Calculated properties

Formula, Symmetry, System, Theory, Remark, Result, measured
orthorhombic iron silver aluminum boride (Fe3AgAl2B3), No. 63, -, PBEsol, the magnetic order is undecided, site magnetic moment (max.) 1.16 Bohr magnetons; saturation magnetization 0.43 T; absolute DOS spin polarization at E_F 10 %; magnetic energy difference ΔE = E_other − E_FM (lowest-energy other order) 0.0 meV per magnetic atom, -
orthorhombic ordered Mg0.75Hg0.25O, No. 31, -, HSE06, -, theoretical smallest valence-to-conduction band separation at the same k-point 2.66 eV; theoretical band gap with SOC 2.54 eV, -
tetragonal lanthanum iron gallium germanide (LaFeGa5Ge), No. 99, "double counting: fixed, bands: r2scan, kelvin: 600", "r2SCAN+DMFT at 600 K with a fixed double counting, paramagnetic", -, paramagnetic DMFT band gap 0.0 eV; largest dynamically screened local magnetic moment along a single axis in the paramagnetic phase (DMFT) 1.23 Bohr magnetons; largest instantaneous local magnetic moment along one axis from DMFT 1.97 Bohr magnetons, -
trigonal ordered NiHf0.5Zr0.5S3, No. 156, -, r2SCAN+rVV10, -, site magnetic moment (max.) 1.06 Bohr magnetons; saturation magnetization 0.03 T; absolute DOS spin polarization at E_F 7 %, -
MoMnC, P4/mmm, -, r²SCAN, -, site magnetic moment (max.) 3.05 Bohr magnetons; saturation magnetization 0.00 T; absolute DOS spin polarization at E_F 0.00 %; magnetic energy difference ΔE = E_other − E_FM (lowest-energy other order) -47 meV per magnetic atom, -
orthorhombic chromium germanide (CrGe3), No. 51, spin-restricted, r²SCAN, -, volumetric mass density 5.59 g/cm³; cohesive energy E_c 3.59 eV per atom; DOS(E_F) 0.332 per eV per atom, -
Cr2TiN2, C2/m, "double counting: following, bands: pbesol, kelvin: 600", "PBEsol+DMFT at 600 K, paramagnetic", -, paramagnetic DMFT band gap 0.0 eV, -
orthorhombic Zn2NI, No. 62, -, vdW-DF-cx, -, net magnetic moment μ 0.00 μB/atom, -
trigonal strontium beryllium oxide (SrBeO2), No. 152, (10-10) facet, r²SCAN, -, surface energy γ 1.02 J m⁻², -
cubic rhodium iridium sulfide (RhIr2S4), No. 227, -, r²SCAN, -, formation enthalpy -0.44 eV per atom, -
monoclinic bismuth vanadium oxide (Bi2VO4), No. 14, -, r2SCAN+U+rVV10, the magnetic order is undecided, net magnetic moment μ 0.00 μB/atom, -
La2MoO6, P-3, -, r²SCAN, -, average volume per atom 12.6 A^3/atom, La2MoO6 (I-42m): volume = 14.85 Å³/atom (diffraction)
σ-Ni2P2O7, -, -, r2SCAN+U, -, formation enthalpy -2.10 eV per atom, -
trigonal Mg2SiO5H2, No. 157, -, HSE06, -, theoretical smallest valence-to-conduction band separation at the same k-point 5.61 eV, -
rhombohedral calcium silver selenide (CaAgSe2), No. 166, -, r²SCAN, -, volumetric mass density 4.93 g/cm³; energy relative to competing phases 94 meV atom⁻¹; cohesive energy E_c 3.63 eV per atom, -
monoclinic In2MnZnCu2O6, No. 6, -, r2SCAN+U, -, energy relative to competing phases 35 meV atom⁻¹, -
Sr3As4O12Cl2, P-3, (0001) surface, r2SCAN+rVV10, -, surface energy γ 0.08 J m⁻², -
Zr5W9B9, Cmcm, no spin, r²SCAN, -, average volume per atom 12.7 A^3/atom, -
monoclinic molybdenum rhodium boride (Mo4RhB4), No. 12, -, r²SCAN, -, volumetric mass density 9.09 g/cm³; energy relative to competing phases 32 meV atom⁻¹; cohesive energy E_c 6.32 eV per atom; DOS(E_F) 0.43 per eV per atom, -
tetragonal indium bismuth antimonide (In4Bi3Sb), No. 99, -, r2SCAN+rVV10, -, volumetric mass density 8.32 g/cm³; energy relative to competing phases 55 meV atom⁻¹; cohesive energy E_c 2.65 eV per atom; DOS(E_F) 0.25 per eV per atom, -
CaCuCoF7, Imma, -, r2SCAN+U, -, formation enthalpy -2.64 eV per atom, -
Ca5V3O13, P63/m, -, r²SCAN, -, formation enthalpy -3.02 eV per atom, -
hexagonal Ta-Mo-Fe compound Ta2MoFe6, No. 186, -, r²SCAN, -, formation enthalpy -0.03 eV per atom, -
orthorhombic strontium manganese oxide (SrMnO2), No. 33, (010) facet, r²SCAN, -, surface energy γ 0.81 J m⁻², -